At the r2SCAN level, Ba₄RhSbO₈ in Cmmm, No. 65 (remark: without LO-TO splitting) shows a highest optical phonon frequency at Γ of 740 cm^-1.
According to r2SCAN, monoclinic Cu₂SiS₃ (remark: without LO-TO splitting) has a highest optical phonon frequency at Γ of 553 cm^-1.
According to r2SCAN+U, Mn(CO3)2 in P21/c (remark: without LO-TO splitting) has a highest optical phonon frequency at Γ of 1554 cm^-1.
At the r2SCAN+rVV10 level, Ca₆Se₅S in C2/m, No. 12 (remark: without LO-TO splitting) shows a highest optical phonon frequency at Γ of 264 cm^-1.
At the r2SCAN level, BaTm₂ZnO₅ in Pnma, No. 62 (remark: without LO-TO splitting) shows a highest optical phonon frequency at Γ of 618 cm^-1.
At the r2SCAN level, neodymium arsenate (NdAsO₄) in P2₁/c, No. 14 (remark: without LO-TO splitting) shows a highest optical phonon frequency at Γ of 878 cm^-1.
At the r2SCAN level, BaSr₂Y₆O₁₂ in P-6, No. 174 (remark: without LO-TO splitting) shows a highest optical phonon frequency at Γ of 603 cm^-1.
According to r2SCAN+rVV10, Sr₂ZnBiSb in Cmc2₁, No. 36 (remark: without LO-TO splitting) has a highest optical phonon frequency at Γ of 158 cm^-1.
According to r2SCAN+rVV10, W₂SeS₃ in P-6m2, No. 187 (remark: without LO-TO splitting) has a highest optical phonon frequency at Γ of 437 cm^-1.
According to r2SCAN+U, Cu₂CoSiO₅ in C2/m, No. 12 (remark: without LO-TO splitting) has a highest optical phonon frequency at Γ of 965 cm^-1.
According to r2SCAN+U, Mg₁₄MnVO₁₆ in P4/mmm, No. 123 (remark: without LO-TO splitting) has a highest optical phonon frequency at Γ of 635 cm^-1.
According to r2SCAN, Th₂N₂S in P-3m1, No. 164 (remark: without LO-TO splitting) has a highest optical phonon frequency at Γ of 503 cm^-1.
According to r2SCAN+rVV10, anti-Ruddlesden-Popper Sr₄P₂O (remark: has imaginary modes; without LO-TO splitting) has a highest optical phonon frequency at Γ of 388 cm^-1.
At the r2SCAN+U+rVV10 level, cesium cobalt trichloride (CsCoCl₃) in P6₃/mmc, No. 194 (remark: without LO-TO splitting) shows a highest optical phonon frequency at Γ of 276 cm^-1.
At the r2SCAN level, MnFeB₃ in Cmcm, No. 63 (remark: without LO-TO splitting) shows a highest optical phonon frequency at Γ of 889 cm^-1.
According to r2SCAN+rVV10, C4H12O3P2 in C2/c (remark: without LO-TO splitting) has a highest optical phonon frequency at Γ of 3162 cm^-1.
According to r2SCAN, orthorhombic lanthanum yttrium oxide in Pnma, No. 62 (remark: without LO-TO splitting) has a highest optical phonon frequency at Γ of 608 cm^-1.
According to r2SCAN, Ca₄AgO₅ in I4/m, No. 87 (remark: has imaginary modes; without LO-TO splitting) has a highest optical phonon frequency at Γ of 402 cm^-1.
According to r2SCAN+rVV10, AgBi₅Se₈ in F-43m, No. 216 (remark: without LO-TO splitting) has a highest optical phonon frequency at Γ of 191 cm^-1.
At the r2SCAN+rVV10 level, Ba₂AgAlS₄ in P2₁/c, No. 14 (remark: without LO-TO splitting) shows a highest optical phonon frequency at Γ of 482 cm^-1.
At the r2SCAN+rVV10 level, Cs₂BaThS₄ in P2/m, No. 10 (remark: without LO-TO splitting) shows a highest optical phonon frequency at Γ of 280 cm^-1.
At the r2SCAN level, hexagonal dysprosium hydroxide (remark: without LO-TO splitting) shows a highest optical phonon frequency at Γ of 3798 cm^-1. In experiments on it, the highest zone-centre phonon is 3600 cm⁻¹ (powder, Raman).
According to r2SCAN, BaSc(BO₃)₂ in R-3, No. 148 (remark: has imaginary modes; without LO-TO splitting) has a highest optical phonon frequency at Γ of 1242 cm^-1.
At the r2SCAN level, zirconium tetrafluoride (ZrF₄) in P-1, No. 2 (remark: without LO-TO splitting) shows a highest optical phonon frequency at Γ of 618 cm^-1.
At the r2SCAN level, calcium sulfoaluminate (Ca₄Al₆O₁₂(SO₄)) in I-4, No. 82 (remark: without LO-TO splitting) shows a highest optical phonon frequency at Γ of 1123 cm^-1.
According to PBEsol+U, BaLa2CrO5 in Immm (remark: has imaginary modes; without LO-TO splitting) has a highest optical phonon frequency at Γ of 710 cm^-1.
At the r2SCAN level, Rb₂Zn₃O₄ in C2/c, No. 15 (remark: without LO-TO splitting) shows a highest optical phonon frequency at Γ of 615 cm^-1.
According to r2SCAN+rVV10, BaMnSb₂ in I4/mmm, No. 139 (remark: has imaginary modes; without LO-TO splitting) has a highest optical phonon frequency at Γ of 212 cm^-1.
According to r2SCAN, TiSn4O10 in P-1 (remark: without LO-TO splitting) has a highest optical phonon frequency at Γ of 770 cm^-1.
According to r2SCAN, AlF3 in Pm-3m (remark: without LO-TO splitting) has a highest optical phonon frequency at Γ of 665 cm^-1.
According to r2SCAN+rVV10, La₃HfSb₅ in P6₃/mcm, No. 193 (remark: without LO-TO splitting) has a highest optical phonon frequency at Γ of 172 cm^-1.
At the r2SCAN level, InAl₂N₃ in Cmc2₁, No. 36 (remark: without LO-TO splitting) shows a highest optical phonon frequency at Γ of 724 cm^-1.